DFT results

Task: estimate the r²SCAN result for monoclinic Zn2Ni3GaO8 (space group C2/m).
Answer: largest local moment 1.15 μ_B, volume magnetization μ_0M 0.25 T, magnitude of the spin polarization at the Fermi level 100 % and min(E_non-FM) − E_FM 8 meV per magnetic atom

Task: estimate the r2SCAN+rVV10 result for NaCl-type CsF.
Answer: volume per atom 26.4 A^3/atom
As measured, it has a volume of 27.11 Å³/atom (diffraction).

Task: estimate the r²SCAN result for orthorhombic SiP2H2 (space group Fdd2).
Answer: volume per atom 16.3 A^3/atom

Q: What does r2SCAN+U give for orthorhombic Na5Fe4O9 (space group Imm2)?
A: The theoretical bandgap is 1.50 eV.

Q: What does diffusion Monte Carlo on cohesion (with LDA's fixed nodes, against r2SCAN+rVV10) give for Zr2N2S (space group P-3m1)?
A: The DMC correction to the cohesive energy is -0.04 eV per atom.

Q: What does r²SCAN give for tetragonal TiNi9Si2 (space group P4/mmm)?
A: The magnetization M is 0.00 μB per atom.

Task: estimate the r²SCAN result for monoclinic Ba2ZnBr4F2 (space group Pm).
Answer: magnetization M 0.00 μB per atom

Task: estimate the r²SCAN result for hexagonal LiZnP (space group P63mc).
Answer: magnetization M 0.00 μB per atom

Task: estimate the r2SCAN+U+rVV10 result for TlWOCl4 (space group C2/m).
Answer: density 5.56 g/cm³ and energy relative to competing phases -5 meV per atom

Q: What does r²SCAN give for tetragonal CsZnAsSe4 (space group I-4)?
A: The density is 4.14 g/cm³ and the cohesive energy E_c is 2.74 eV per atom.

Q: What does r2SCAN+U give for monoclinic ZnMn4Fe2O7 (space group C2)?
A: The density is 5.70 g/cm³ and the energy relative to competing phases is 39 meV per atom.

Q: What does r2SCAN+U give for triclinic LiMn2GeO6 (space group P-1)?
A: The theoretical bandgap is 1.36 eV.

Task: estimate the GGA-PBE result for tetragonal HfTaIr6 (space group P4/mmm).
Answer: density 20.46 g/cm³, energy relative to competing phases -14 meV per atom, cohesive energy E_c 8.06 eV per atom and density of states at the Fermi level 0.54 per eV per atom

Task: estimate the r2SCAN+rVV10 result for rhombohedral CsPbCl3 (space group R-3).
Answer: theoretical bandgap 4.25 eV

Q: What does r2SCAN+rVV10 give for tetragonal SrS2 (space group I4/mcm)?
A: The volume per atom is 23.6 A^3/atom.

Task: estimate the r2SCAN+rVV10 result for orthorhombic ZrNBr (space group Pmmn).
Answer: formation enthalpy -1.90 eV per atom

Q: What does r²SCAN give for rhombohedral RbAgNi2F6 (space group R32)?
A: The formation enthalpy is -2.21 eV per atom.

Q: What does r²SCAN give for monoclinic Ca2CoGe2 (space group C2/m)?
A: The magnetization M is 0.00 μB per atom.

Q: What does r2SCAN+rVV10 give for rhombohedral CdMnBr4 (space group R-3m)?
A: The density is 4.87 g/cm³, the energy relative to competing phases is 4 meV per atom and the cohesive energy E_c is 2.92 eV per atom.

Task: estimate the r²SCAN result for tetragonal NiF (space group I-4m2).
Answer: magnetization M 0.59 μB per atom

Q: What does GGA-PBE give for tetragonal NaAlH4 (space group I-4)?
A: The theoretical minimum vertical gap between the valence and conduction bands is 5.44 eV.

Q: What does r2SCAN+rVV10 give for tetragonal MgCd2ZnPo4 (space group I-42m)?
A: The magnetization M is 0.00 μB per atom.

Task: estimate the r2SCAN+U result for rhombohedral Ba12Cr9Sb3O34 (space group R3).
Answer: density 6.00 g/cm³ and energy relative to competing phases 10 meV per atom

Task: estimate the GGA-PBE result for tetragonal RbAu4In2 (space group I4/mcm).
Answer: theoretical bandgap 0.00 eV

Task: estimate the r2SCAN+rVV10 result for tetragonal Ag3CuF6 (space group I4/m).
Answer: volume per atom 13.2 A^3/atom

Q: What does r²SCAN give for orthorhombic Eu4NiPt3 (space group Pmm2)?
A: The magnetization M is 3.44 μB per atom.

Q: What does r²SCAN give for orthorhombic RbCoMnS3 (space group C2221)?
A: The magnetization M is 0.00 μB per atom.

Q: What does r²SCAN give for monoclinic BaSrTiO4 (space group C2/m)?
A: The volume per atom is 16.6 A^3/atom.

Q: What does r2SCAN with spin-orbit coupling give for orthorhombic Ba2Ge (space group Pnma)?
A: The r2SCAN spin splitting at the valence band maximum is 0.000 meV, the Rashba parameter at the VBM (r2SCAN) is 0.00 eV Å, the conduction-band-edge spin splitting calculated with r²SCAN is 0.000 meV, the α_R (CBM, r2SCAN) is 0.00 eV Å and the ΔE_valley (VBM, r2SCAN) is 0.000 meV.

Q: What does r2SCAN+U+rVV10 give for monoclinic Rb2CrMoCl6 (space group C2/c)?
A: The volume per atom is 27.4 A^3/atom.

Task: estimate the r2SCAN+D3 result for monoclinic Sb6O13 (space group C2).
Answer: formation enthalpy -1.46 eV per atom
Experimentally, Sb6O13 (Fd-3m) has a formation enthalpy of -2806.8 kJ/mol (298 K).

Task: estimate the r²SCAN result for hexagonal Li2AuB2 (space group P-6m2).
Answer: magnetization M 0.00 μB per atom